Simulation summary

According to HSE06, HfNbCN in #160 (remark: without LO-TO splitting) has a highest-frequency Γ mode without LO–TO splitting of 659 1/cm.

At the PBEsol level, weberite Sr<sub>2</sub>Sb<sub>2</sub>O<sub>7</sub> (-2.4% biaxial strain in the (001) plane) (remark: without LO-TO splitting) shows a highest-frequency Γ mode without LO–TO splitting of 799 1/cm.

According to PET-OMAD-S (machine-learned potential), Y<sub>3</sub>SeS<sub>2</sub> in #164 (remark: without LO-TO splitting) has a highest-frequency Γ mode without LO–TO splitting of 297 1/cm.

According to PBEsol, ZnMgO<sub>2</sub> in #141 (remark: without LO-TO splitting) has a highest-frequency Γ mode without LO–TO splitting of 493 1/cm.

At the PBEsol level, SnIrZrLi in #216 (remark: without LO-TO splitting) shows a highest-frequency Γ mode without LO–TO splitting of 383 1/cm.

At the WC level, KBeSb in P63/mmc (remark: without LO-TO splitting) shows a highest-frequency Γ mode without LO–TO splitting of 502 1/cm.

According to HSEsol, ScYSb in #129 (remark: without LO-TO splitting) has a highest-frequency Γ mode without LO–TO splitting of 267 1/cm.

According to PET-OMAD-S (machine-learned potential), Pb7CdTe8 in Pmmm (remark: without LO-TO splitting) has a highest-frequency Γ mode without LO–TO splitting of 122 1/cm.

According to HSE06, BiHf<sub>2</sub>N in #194 (remark: without LO-TO splitting) has a highest-frequency Γ mode without LO–TO splitting of 476 1/cm.

According to r2SCAN, Ga<sub>4</sub>NP<sub>2</sub>Sb in #156 (+2% uniaxial strain along [1-100]) (remark: without LO-TO splitting) has a highest-frequency Γ mode without LO–TO splitting of 603 1/cm.

At the r2SCAN level, HfFeNiSi2 in I-4m2 (-2.4% uniaxial strain along [001], other dimensions held) (remark: without LO-TO splitting) shows a highest-frequency Γ mode without LO–TO splitting of 567 1/cm.

At the PET-OMat-S (machine-learned potential) level, SnCu<sub>2</sub>AgAu<sub>2</sub> in #115 (remark: without LO-TO splitting) shows a highest-frequency Γ mode without LO–TO splitting of 167 1/cm.

At the r2SCAN level, SnGe6Si in P3m1 (remark: without LO-TO splitting) shows a highest-frequency Γ mode without LO–TO splitting of 367 1/cm.

According to HSE06, NaO3 in P21 (at 10 GPa) (remark: without LO-TO splitting) has a highest-frequency Γ mode without LO–TO splitting of 1169 1/cm.

According to SevenNet-l3i5+D3(BJ) (machine-learned potential), CCl<sub>4</sub> in #121 (remark: without LO-TO splitting) has a highest-frequency Γ mode without LO–TO splitting of 647 1/cm.

According to SevenNet-l3i5+D3(BJ) (machine-learned potential), PbOsNbLi in #216 (remark: without LO-TO splitting) has a highest-frequency Γ mode without LO–TO splitting of 351 1/cm.

According to PBEsol, In<sub>2</sub>Cu<sub>2</sub>MgS<sub>5</sub> in #8 (remark: without LO-TO splitting) has a highest-frequency Γ mode without LO–TO splitting of 375 1/cm.

According to PET-MAD-S 1.6 (machine-learned potential), Pt<sub>3</sub>BaP in #99 (remark: without LO-TO splitting) has a highest-frequency Γ mode without LO–TO splitting of 343 1/cm.

At the PBEsol level, Ca2Pd3Si in R-3m (+2% biaxial strain in the (11-20) plane) (remark: without LO-TO splitting) shows a highest-frequency Γ mode without LO–TO splitting of 261 1/cm.

At the PBEsol level, Cd<sub>3</sub>MgBa<sub>2</sub>Ge<sub>4</sub> in #21 (+1% biaxial strain in the (001) plane, other dimensions held) (remark: without LO-TO splitting) shows a highest-frequency Γ mode without LO–TO splitting of 230 1/cm.

According to r2SCAN, Cd<sub>7</sub>MgSSe<sub>7</sub> in #156 (-0.5% biaxial strain in the (0001) plane) (remark: without LO-TO splitting) has a highest-frequency Γ mode without LO–TO splitting of 307 1/cm.

At the PBEsol level, CaBaSi in #62 (remark: without LO-TO splitting) shows a highest-frequency Γ mode without LO–TO splitting of 226 1/cm.

At the LDA level, Sb2Te2Se in P21/m (remark: without LO-TO splitting) shows a highest-frequency Γ mode without LO–TO splitting of 175 1/cm. In the lab, Sb2Te2Se (rhombohedral tetradymite-type, R-3m) shows a highest zone-centre phonon of 168 cm⁻¹ (300 K, polarised micro-Raman).

At the MACE-MPA-0 (machine-learned potential) level, AgF6Mn in R-3 (remark: without LO-TO splitting) shows a highest-frequency Γ mode without LO–TO splitting of 499 1/cm.

According to HSE06, MgY2SnN4 in I-42m (remark: without LO-TO splitting) has a highest-frequency Γ mode without LO–TO splitting of 628 1/cm.

According to r2SCAN, VMnInCl<sub>6</sub> in #149 (remark: without LO-TO splitting) has a highest-frequency Γ mode without LO–TO splitting of 273 1/cm.

At the PBEsol level, AlGa<sub>2</sub>InP<sub>4</sub> in #156 (remark: without LO-TO splitting) shows a highest-frequency Γ mode without LO–TO splitting of 441 1/cm.

According to PBEsol, TiSi4TaC6 in P3m1 (remark: without LO-TO splitting) has a highest-frequency Γ mode without LO–TO splitting of 851 1/cm.

At the PBEsol level, Ti<sub>5</sub>Mg in #187 (remark: without LO-TO splitting) shows a highest-frequency Γ mode without LO–TO splitting of 271 1/cm.

At the PBEsol level, SnHfO<sub>4</sub> in #65 (-1.5% biaxial strain in the (001) plane) (remark: without LO-TO splitting) shows a highest-frequency Γ mode without LO–TO splitting of 788 1/cm.

According to PET-OMat-S (machine-learned potential), Ni<sub>2</sub>CoMn<sub>3</sub> in #47 (remark: not the ground state; without LO-TO splitting) has a highest-frequency Γ mode without LO–TO splitting of 269 1/cm.

At the HSE06 level, PdPt<sub>6</sub>Ti in #123 (+2% biaxial strain in the (001) plane, other dimensions held) (remark: without LO-TO splitting) shows a highest-frequency Γ mode without LO–TO splitting of 180 1/cm.